DFT results

When monoclinic Be₂RbF₅ (space group C2) (+6.75% shear strain between [001] and [010]) is calculated with DFT-HSE06, the calculated energy gap is 9.30 eV. We ran DFT-HSE06 on orthorhombic Sn₂F₃Br (space group Cmcm) (on the lattice of Sn2F3I) and found that its calculated energy gap is 3.64 eV. When LaScNi2Sn2 (space group P-3m1) (at 3 GPa) is calculated with HISS, the calculated energy gap is 0.00 eV. When tetragonal WRb₂OCl₅ (space group I4mm) (+1.5% uniaxial strain along [001]) is calculated with DFT-r2SCAN, the cell volume per atom is 27.2 A^3/atom. We ran DFT-PBEsol on trigonal Mg₃Cd₃S₂Se₄ (space group P3m1) and found that its bulk elastic modulus is 52 GPa. We ran r2SCAN+SOC on orthorhombic AuTa (space group Cmme) and found that its DOS within ~0.2 eV of E_F is 0.685 states/eV per atom and its mean carrier speed at the Fermi energy is 4.878 10⁵ m/s. We ran DFT-r2SCAN on orthorhombic Pb₃Nb₅ (space group Cmmm) and found that its ρ is 11.10 g/cm^3, its average nearest-neighbor distance is 2.923 angstrom, its unit-cell parameter a is 8.981 angstrom, its b-axis length is 9.566 angstrom, its c lattice constant is 3.784 angstrom and its average distance from the Pb site to its 12 nearest neighbors is 3.109 angstrom. We ran DD-RSH-CAM on rhombohedral GaBiF₆ (space group R3̄) and found that its calculated E_g^dir is 9.436 eV. We ran DFT-HSE06 on tetragonal YOF and found that its calculated energy gap is 6.70 eV. In the lab, YOF (R-3m) shows a band gap of 7.2 eV (powder). We ran r2SCAN+D3(BJ)-ATM on CuIn3P2S2 (space group P-4m2) and found that its calculated energy gap is 0.34 eV. When Hf2RhPt3 (space group P4mm) (on the lattice of Hf2RhAu3) is calculated with DFT-r2SCAN, the lowest zone-centre optic mode frequency (negative when imaginary) is 49.66 1/cm. We ran DFT-PBEsol on orthorhombic ZnNiRuSc (space group Pmmm) and found that its VRH Poisson's ratio is 0.312, its longitudinal wave speed c_L in a polycrystal is 5.567 km s⁻¹, its transverse elastic wave velocity in the polycrystal is 2.912 km s⁻¹ and its Debye temperature from elastic constants is 404.8 K. When monoclinic Ag₄CuCd (space group C2/m) is calculated with DFT-PBEsol, the cell volume per atom is 16.3 A^3/atom. We ran DFT-r2SCAN on trigonal Zn₃HgMg₂Se₆ (space group P3m1) and found that its heat of formation is -0.93 eV/atom. We ran DFT-HSE06 on tetragonal Zr₂SiGeO₈ (space group I4̄m2) (-1% biaxial strain in the (110) plane) and found that its calculated E_g^dir is 6.715 eV. We ran DFT (LDA) on rhombohedral AlB₄N₄P (space group R3m) and found that its DOS within ~0.2 eV of E_F is 0.028 states/eV per atom. When hexagonal V₄GePN₂ (space group P6̄m2) is calculated with DFT-PBEsol, the heat of formation is -0.97 eV/atom. We ran vdW-DF3-opt1 on monoclinic Hg₃MgS₂Te₂ (space group Pm) and found that its calculated energy gap is 0.00 eV. When hexagonal Hf₂S (space group P6₃/mmc) (+2.4% uniaxial strain along [11-20]) is calculated with AM05, the lowest zone-centre optic mode frequency (negative when imaginary) is 75.64 1/cm. When RbKAuAs (space group P21/m) (-0.75% biaxial strain in the (010) plane) is calculated with DFT-r2SCAN (remark: without LO-TO splitting), the ω_max(Γ) is 209 1/cm. When monoclinic AlGa₂PTe₃ (space group Cm) is calculated with DFT (LDA), the cell volume per atom is 26.6 A^3/atom. When tetragonal Au₈FeMnSc₂ (space group I4/mmm) is calculated with LDA (VWN), the calculated energy gap is 0.00 eV. When trigonal Sn₂HfSc₃N₂ (space group P3m1) is calculated with DFT-PBEsol, the intrinsic resistivity at 300 K is 17.1 μΩ-cm. When orthorhombic InKH₂ (space group Cmcm) is calculated with DFT (LDA), the heat of formation is -0.31 eV/atom. When rhombohedral CoAlF₆ (space group R3̄) is calculated with DFT-r2SCAN (remark: doubtful: the run may have ended in a false, metastable or unconverged electronic or spin state), the lowest zone-centre optic mode frequency (negative when imaginary) is -817.6 1/cm. When orthorhombic Mo₂Nb (space group Cmcm) (at 4 GPa) is calculated with TPSS, the DOS within ~0.2 eV of E_F is 0.509 states/eV per atom. We ran HISS on trigonal Ga₆P₂As₃Sb (space group P3m1) (on the lattice of Al6P2As3Sb) and found that its calculated energy gap is 0.57 eV. When zinc-blende GaN (space group F-43m) (-1% biaxial strain in the (110) plane) is calculated with Stillinger-Weber (force field), the cell volume per atom is 11.3 A^3/atom. In experiments on unstrained GaN (P63mc), the volume is 11.52 Å³/atom (diffraction). We ran TPSS on orthorhombic ordered TiSi₀.₅Ge₀.₅ (space group Pmmm) and found that its DOS within ~0.2 eV of E_F is 0.590 states/eV per atom and its mean carrier speed at the Fermi energy is 3.635 10⁵ m/s. We ran GW (G₀W₀@PBE) on orthorhombic MgPb₃S₄ (space group Amm2) and found that its calculated energy gap is 1.21 eV. When In3AlN3As (space group Cm) (on the lattice of In3AlN3P) is calculated with DFT-r2SCAN (remark: without LO-TO splitting), the ω_max(Γ) is 662 1/cm. When tetragonal Ru₂SrGe₂ (space group I4/mmm) is calculated with LAK, the calculated energy gap is 0.00 eV.